First-principles data

According to LAK, ScYN2 (P4/mmm) has a mean atomic volume of 13.5 Å³ per atom.

Experimentally, Ni2Si (P63/mmc) has a volume of 10.51 Å³/atom (diffraction). At the PBEsol level, θ-Ni2Si shows a mean atomic volume of 10.6 Å³ per atom.

In the lab, SnSe2 (P-3m1) shows a volume of 25.73 Å³/atom (diffraction). At the r2SCAN+D3(BJ) level, SnSe2 (Ibam) shows a mean atomic volume of 32.8 Å³ per atom.

According to PBE, PdNiSi2 (Pmn2_1) ((100)-plane biaxial strain: +1%) has a mean atomic volume of 13.8 Å³ per atom.

At the SevenNet-0 (machine-learned potential) level, Lu2Ga2P2SbAs (Pmm2) shows a mean atomic volume of 27.8 Å³ per atom.

Measurements on AgI (P6mm) find a volume of 34.45 Å³/atom (diffraction). At the PBE+D3(BJ) level, tetragonal AgI shows a mean atomic volume of 30.1 Å³ per atom.

At the LDA level, TiSnS3Se (P3m1) ((0001)-plane biaxial strain: +2.4%) shows a mean atomic volume of 20.8 Å³ per atom.

According to AM05, BaSrHf2O6 (P4/mmm) (ε_[100] = +0.8%, uniaxial) has a mean atomic volume of 14.2 Å³ per atom.